## orthorhombic Cs4GeP4Se12 (No. 29), r2SCAN+rVV10 optimized structure
LAK results
calculated VBM–CBM gap: 1.74 eV
observed: Cs4GeP4Se12 (orthorhombic): band gap 2.0 eV

## LaCuOTe (P4/nmm), on the r2SCAN structure
r2SCAN0 results
calculated VBM–CBM gap: 3.13 eV
observed: band gap 2.31 eV (298 K, bulk sample)

## chalcopyrite copper aluminum ditelluride, r2SCAN+rVV10 optimized structure
HSE06 results
calculated VBM–CBM gap: 2.27 eV
observed: band gap 2.06 eV (chalcopyrite, 300 K)

## CsCl-type AgSc
HSE06 results
formation energy from the elements: -0.26 eV/atom
observed: formation enthalpy -52.5 kJ/mol

## β-palladium hydride
B3LYP results
bulk modulus K: 159 GPa
observed: bulk modulus 130 GPa (298 K, DAC XRD compression)

## Mg10Si3O14(OH)4 (Pnn2)
PBE0 results
bulk modulus K: 151 GPa
observed: Mg10Si3O14(OH)4 (superhydrous phase B, Pnnm): bulk modulus 132.2 GPa (300 K, Birch-Murnaghan fit, pressure derivative fixed at 5.8, in situ X-ray diffraction)

## monoclinic GaCl3 (gallium trichloride) (No. 12), r2SCAN+rVV10 optimized structure
RPA results
formation energy from the elements: -1.30 eV/atom
observed: formation enthalpy -525 kJ/mol (298 K, thermochemical tables)

## BiCu3S3 (P212121)
PET-OMat, harmonic, on a structure that the potential relaxed and DFT didn't results
remark: without LO-TO splitting
maximum zone-center phonon frequency (no LO-TO splitting): 334 1/cm
observed: BiCu3S3 (P212121): highest zone-centre phonon 331 cm⁻¹ (film, Raman)

## zircon-type holmium orthovanadate
r2SCANh results
remark: 4f levels left out
calculated VBM–CBM gap: 4.25 eV
observed: band gap 3.79 eV (optical absorption)

## rock-salt lithium bromide (No. 225)
HSE06+D3 results
calculated smallest direct gap: 6.60 eV
observed: band gap 7.6 eV

## Ag3CuS2 (I41/amd)
vdW-DF-cx results
mean atomic volume: 17.3 Å³ per atom
observed: volume 18.41 Å³/atom (diffraction)

## SrHI3O9 (P21/c)
optB86b-vdW results
formation energy from the elements: -0.98 eV/atom

## tetragonal Sn3NaK3Se8 (No. 125)
r2SCAN0 results
calculated VBM–CBM gap: 3.40 eV
observed: Sn3NaK3Se8 (tetragonal): band gap 2.2 eV

## 1T-titanium disulfide
vdW-DF3-opt2 results
calculated VBM–CBM gap: 0.00 eV
observed: band gap 0.2 eV (approximate, degenerate semiconductor)

## L12 PdCu3 (Pm-3m)
PBEsol results
mean atomic volume: 12.2 Å³ per atom
observed: volume 12.56 Å³/atom (diffraction)

## cubic Al20V2La (No. 227)
revPBE results
vL: 7.06 km s⁻¹
speed of sound (shear): 4.20 km s⁻¹
Debye temperature: 536 K
observed: Debye temperature 430 K (CeCr2Al20-type cubic, powder, calorimetric, heat capacity)